r2SCAN predicts that Si_Ga in GaAl2C (P63/mmc) (with 5.56% silicon) has an a of 3.052 angstrom, a unit cell dimension c of 13.19 angstrom, an average distance from the dopant site to its 12 nearest neighbors of 2.928 angstrom and a change in average atomic volume of -0.240 %.
r2SCAN gives Ag_Hf (8-fold site) in Hf5Ge3 (P63/mcm) (on 1 of 20 sublattice sites) an a of 7.934 angstrom, a unit cell dimension c of 5.528 angstrom, an average distance from the dopant site to its 8 nearest neighbors of 2.824 angstrom and a change in average atomic volume of -0.152 %.
PBEsol predicts that CeNi2Si2 (I4/mmm) has an a of 3.988 angstrom, a unit cell dimension c of 9.433 angstrom, a theoretical density of 6.943 g/cm³, an average nearest-neighbour interatomic distance of 2.455 angstrom and a shortest interatomic distance d_min of 2.302 angstrom. Measurements on it find a = 4.026, c = 9.556 Å (diffraction).
HSE06 predicts that Be2HgZn3S6 (C2) has an a of 11.80 angstrom, a b of 5.321 angstrom, a unit cell dimension c of 7.492 angstrom, a theoretical density of 4.508 g/cm³, an average nearest-neighbour interatomic distance of 2.205 angstrom and a lattice parameter β (conventional cell) of 108.1 degrees.
r2SCAN gives Hf2Si (I4/mcm) an a of 6.550 angstrom and a unit cell dimension c of 5.163 angstrom. In the lab, Hf2Si (I4/mcm) shows a = 6.553, c = 5.186 Å (Al2Cu type).
HSE06+D3 predicts that LiYI4 (P2/m) has an a of 7.518 angstrom, a b of 4.325 angstrom, a unit cell dimension c of 7.423 angstrom, a theoretical density of 4.359 g/cm³, an average nearest-neighbour interatomic distance of 2.999 angstrom and a mean separation ⟨d⟩ between iodine and its 3 closest neighbors of 3.018 angstrom.
r2SCAN gives Hf substituting for In in wurtzite InAs (P63mc) (1 in 18) an a of 4.329 angstrom, a unit cell dimension c of 7.063 angstrom, an average distance from the dopant site to its 4 nearest neighbors of 2.599 angstrom and a change in average atomic volume of 0.662 %.
r2SCAN+rVV10 predicts that Fe_Mo (site 3 of 3) in WMo3S6Te2 (P3m1) (with 16.7% iron) has an a of 3.262 angstrom, a unit cell dimension c of 25.60 angstrom, an average distance from the dopant site to its 6 nearest neighbors of 2.317 angstrom and a change in average atomic volume of -0.775 %.
HSE06 gives SrPS4 (P-1) an a of 6.457 angstrom, a b of 7.380 angstrom, a unit cell dimension c of 7.599 angstrom, a theoretical density of 2.545 g/cm³, an average nearest-neighbour interatomic distance of 2.196 angstrom and a shortest interatomic distance d_min of 2.001 angstrom.
r2SCAN gives CuSeO4 (P-1) an a of 4.819 angstrom, a b of 5.081 angstrom and a unit cell dimension c of 7.371 angstrom.
r2SCAN predicts that Pb8Se5Te3 (R-3m) has an a of 4.463 angstrom and a unit cell dimension c of 87.36 angstrom.
r2SCAN predicts that Fe8Ir (I4/mmm) has an a of 8.694 angstrom, a unit cell dimension c of 2.895 angstrom, a theoretical density of 9.698 g/cm³, an average nearest-neighbour interatomic distance of 2.473 angstrom and a shortest interatomic distance d_min of 2.442 angstrom.
r2SCAN predicts that Lu_Sr in antiperovskite Sr3SnO (with 4.17% lutetium) has an a of 5.126 angstrom, an average distance from the dopant site to its 2 nearest neighbors of 2.250 angstrom and a change in average atomic volume of -1.196 %.
r2SCAN gives Ge substituting for B in Mg3BN3 (P4/mmm) (1 in 8) an a of 3.096 angstrom, a unit cell dimension c of 7.886 angstrom, an average distance from the dopant site to its 2 nearest neighbors of 1.794 angstrom and a change in average atomic volume of 1.297 %.
r2SCAN predicts that Mg_Ti (14-fold site) in Ti2Ni (Fd-3m) (on 1 of 16 sublattice sites) has an a of 11.25 angstrom, an average distance from the dopant site to its 14 nearest neighbors of 2.901 angstrom and a change in average atomic volume of 0.209 %.
r2SCAN gives YScCu2O2Te2 (P4mm) an a of 3.892 angstrom, a unit cell dimension c of 9.388 angstrom, a theoretical density of 6.400 g/cm³, an average nearest-neighbour interatomic distance of 2.406 angstrom and a mean separation ⟨d⟩ between tellurium and its 4 closest neighbors of 2.649 angstrom.